Simulation summary

Formula; Space group; System; Functional; Remark; Result; expt.
hafnium titanium molybdenum nitride (Hf2TiMoN4); P2/m; -; DFT-PBEsol; -; elastic Debye temperature θ_D 601.2 K; -
Cs2SnF3Br; I4mm; -; DFT-PBEsol; -; "direction-averaged optical dielectric constant 2.840; polarization-averaged long-wavelength refractive index 1.685; birefringence Δn (n_e − n_o) -0.084"; -
Ga4NP3; R3m; -; GFN1-xTB (tight binding); without LO-TO splitting; top zone-centre optical mode 430 cm-1; -
L12 Pd3Sn; -; +1.5% biaxial strain in the (111) plane; DFT-r2SCAN; -; "E_strained − E_unstrained 5.686 meV per atom; average in-plane stress (tensile positive) 3.644 GPa"; -
Sr-Co-Sn compound SrCo2Sn2; I4/mmm; -; SevenNet-l3i5 (machine-learned potential); without LO-TO splitting; top zone-centre optical mode 195 cm-1; -
Ge2NiF6; P-3; -; r²SCAN+rVV10; doubtful; hole conductivity effective mass (directional harmonic mean) 3.195 m₀; -
BaSbO3; R-3; -; DFT (LDA); -; calculated bandgap 0.6 eV; BaSbO3 (breathing-distorted cubic perovskite, Fm-3m): smallest direct gap = 2.54 eV (powder, 300 K, diffuse reflectance spectroscopy)
palladium tin antimonide (PdSnSb2); Cmmm; -; PET-OMat-S (machine-learned potential); without LO-TO splitting; top zone-centre optical mode 171 cm-1; -
Li-Y-Pt-Sn compound LiYPtSn; F-43m; -; vdW-DF-cx; without LO-TO splitting; top zone-centre optical mode 347 cm-1; -
A15 Mo3Al; -; -; DFT-PBEsol; -; volume 15 A^3/atom; -
In2Ga2PAs3; R3m; +1% biaxial strain in the (10-10) plane; DFT-PBEsol; -; volume 25 A^3/atom; -
Sc-Ta-Zn compound ScTa2Zn6; P6/mmm; -; DFT-r2SCAN; -; mean density of states in a window of roughly ±0.2 eV centred on E_F 0.540 states/eV per atom; -
Cu2HgZrSe2Te2; Fmm2; -; DFT (LDA); -; volume 26 A^3/atom; -
TiNbRu4Rh2Al4; C2/m; -; MS-PBEl; -; volume 14 A^3/atom; -
SrCaSn2TeS3; Pm; -; DFT-r2SCAN; -; formation energy per atom -1.3 eV per atom; -
TaNbNi2; P4/mmm; -; DFT-PBEsol; -; bulk resistivity at room temperature 16 μΩ·cm; -